First-principles data

tetragonal La2 Pb1 Pt2 in P4/mbm, no. 127
functional: r²SCAN
heat of formation: -1.2 eV per atom

Ba2Pb2Ti3O10 in C2
functional: r²SCAN+rVV10
heat of formation: -2.9 eV per atom

cubic Ca1 Li1 in Pm-3m, no. 221
functional: GGA-PBE
heat of formation: 0.0 eV per atom

monoclinic C1 F2 N1 Y3 in P2/m, no. 10
functional: r²SCAN
heat of formation: -2.5 eV per atom

B2 IrAl
functional: r²SCAN
heat of formation: -1.0 eV per atom
experiment: formation enthalpy = -185 kJ/mol (give or take 0.018, by direct synthesis calorimetry)

TbSc2ZrP4 in I4/mmm
functional: r²SCAN
heat of formation: -1.7 eV per atom

monoclinic Ba1 C1 Cu1 in C2/m, no. 12
functional: r²SCAN
heat of formation: 0.0 eV per atom

Li11Rh7Pd4Ga22 in C2/m
functional: r²SCAN
heat of formation: -0.6 eV per atom

trigonal Be1 Cl6 Cs2 Mg1 in P-3m1, no. 164
functional: r²SCAN
heat of formation: -2.0 eV per atom

C11b HfPd2
functional: r²SCAN
heat of formation: -0.8 eV per atom

tetragonal As2 Ni4 Zr1 in P42/mnm, no. 136
functional: r²SCAN
heat of formation: -0.6 eV per atom

trigonal Ba5 Nb4 O15 in P-3m1, no. 164
functional: r²SCAN
heat of formation: -3.2 eV per atom

hexagonal Ag1 Ce1 Si1 in P-62m, no. 189
functional: r²SCAN
heat of formation: -0.5 eV per atom

CoAlO3 in R3c, no spin
functional: r²SCAN
heat of formation: -2.3 eV per atom

trigonal F6 La1 Na1 Sr1 in P3, no. 143
functional: r²SCAN
heat of formation: -4.1 eV per atom

AgI in P63/mmc
functional: r²SCAN+rVV10
heat of formation: -0.2 eV per atom
experiment: AgI (phase not stated): formation enthalpy = -62.38 kJ/mol (298 K)

monoclinic Cu1 K1 Nb2 O6 in C2/m, no. 12
functional: r²SCAN
heat of formation: -2.4 eV per atom

BaSiH2 in Pnma
functional: r²SCAN+rVV10
heat of formation: -0.5 eV per atom

cubic ScO (scandium(II) oxide) in Fm-3m, no. 225
functional: GGA-PBE
heat of formation: -2.9 eV per atom

K2LiYF6 in Fm-3m
functional: r²SCAN
heat of formation: -3.6 eV per atom

hexagonal H1 Mg3 in P63/m, no. 176
functional: r²SCAN
heat of formation: 0.1 eV per atom

hexagonal F1 La1 Te1 in P63/mmc, no. 194
functional: r²SCAN
heat of formation: -3.1 eV per atom

cubic Pb1 S27 Zn26 in F-43m, no. 216
functional: r²SCAN
heat of formation: -0.9 eV per atom

tetragonal La2 N1 O1 in P4/mmm, no. 123
functional: r²SCAN
heat of formation: -2.3 eV per atom